DFT results

Crystal & Symmetry & System & Theory & Remark & Result & measured \\
\hline
Mg$_3$CdZn$_2$Te$_6$ & #8 & - & HSE & - & formation energy -0.81 eV/atom & - \\
Mg$_2$NaAlTe$_4$ & #121 & - & GGA-PBEsol & - & formation energy -0.71 eV/atom & - \\
Mg$_2$MnTeO$_6$ & #1 & two-up, one-down spin sequence & optB86b-vdW+U & - & largest spin moment on one atom 4.613 μB & - \\
PtTe$_2$ (platinum ditelluride) & #164 & (0001) biaxial strain, ε = -2% & OFR2 & - & calculated band gap 0.00 eV & PtTe2 (1T monolayer, P-3m1): band gap = 0.51 eV (monolayer, film, scanning tunneling spectroscopy) \\
Y$_4$SeO$_2$ & #166 & (11$\bar{2}$0) biaxial strain, ε = -0.5% & r²SCAN+SOC & - & density of states within about 0.2 eV of the Fermi level 0.432 states/eV per atom & - \\
WMnSe4 & C2/m & - & SOGGA & - & calculated band gap 0.00 eV & - \\
C$_4$H$_6$O$_4$ & #14 & - & rVV10 & - & volume 9.1 Å³/atom & volume = 9.92 Å³/atom (273 K, diffraction) \\
Cs$_2$Rb$_2$KCuBi$_2$ & #166 & - & HSE & - & density 4.533 g/cm³; mean distance to the nearest neighbour 3.357 Å; lattice constant a 6.411 Å; lattice constant c 29.55 Å; mean distance from the Bi site to its first shell of neighbours 2.606 Å & - \\
WMoS$_4$ & #187 & - & GFN1-xTB (tight binding) & doubtful: it relaxed to a cell whose proportions differ from the given one's by over 8% & calculated smallest direct gap 1.125 eV & WMoS4 (alloy, P63/mmc): smallest direct gap = 1.92 eV (80 K, reflectance) \\
Li2BaGeO4 & I-42m & - & rigid-ion Morse (force field) & - & shear modulus (Hill average) 32.16 GPa; Young's modulus (Hill average) 84.55 GPa; elastic constant C11 129.2 GPa; elastic constant C12 75.52 GPa; elastic constant C13 42.43 GPa; elastic constant C33 114.0 GPa & - \\
AgAlO$_2$ (silver aluminate) & #194 & sheared by +3.6% between the [11$\bar{2}$0] and [1$\bar{1}$00] axes & HSE & - & calculated band gap 2.87 eV & unstrained AgAlO2 (orthorhombic β, Pna21): band gap = 2.95 eV \\
ScMnPt$_2$ & #123 & (001) biaxial strain, ε = -1.2% & WC & - & magnetic moment 0.97 μB/atom & - \\
YAuPb & P63/mmc & - & HSE12s+SOC & - & calculated band gap 0.00 eV & - \\
Ca$_3$Mg$_2$Cu$_2$As$_4$ & #164 & - & HSE & - & calculated band gap 0.96 eV & - \\
CdMg$_5$Te$_6$ & #156 & - & r²SCAN & - & calculated smallest direct gap 2.259 eV & - \\
PbNbS3 & Pm-3m & - & GGA-PBEsol & - & lowest optical phonon at the zone centre (negative if imaginary) -85.47 cm⁻¹ & - \\
Ca$_2$MgRu$_2$ & #71 & - & PET-OMat-S (machine-learned potential) & - & formation energy 0.04 eV/atom & - \\
C2N2S3 & Pnma & - & SevenNet-l3i5+D3(BJ) (machine-learned potential) & doubtful: it relaxed to a cell whose proportions differ from the given one's by over 8% & bulk modulus 10 GPa & - \\
Cs$_3$SO$_4$H & #215 & +2% strain applied along the [111] axis & PET-OMat-S (machine-learned potential) & - & energy relative to the unstrained cell 0.898 meV/atom; uniaxial stress, positive in tension 0.552 GPa & - \\
Ir$_2$Rh$_4$Al$_3$Cd$_3$ & #47 & at the lattice parameters of Ir$_2$Rh$_4$Al$_3$Ga$_3$ & HSE & - & density of states within about 0.4 eV of the Fermi level 0.224 states/eV per atom & - \\
C$_4$H$_5$N$_3$O$_2$ & #1 & -2% strain applied along the [010] axis & SOGGA & doubtful & electron effective mass 2.77 m_e & - \\
Fe$_4$Co$_3$Ni & #139 & - & r²SCAN & doubtful: it includes the strain energy of another functional's geometry & formation energy -0.14 eV/atom & - \\
TiMoSi2C4 & P3m1 & - & r²SCAN & - & bulk modulus 206 GPa & - \\
CaZrO$_3$ (calcium zirconate) & #38 & - & GGA-PBEsol & - & calculated band gap 3.63 eV & - \\